DFT results

* CdSO4 (I41/amd): r2SCAN meta-GGA volume 12.1 Å³/atom [measured: CdSO4 (Pmn21): volume = 12.12 Å³/atom (diffraction)]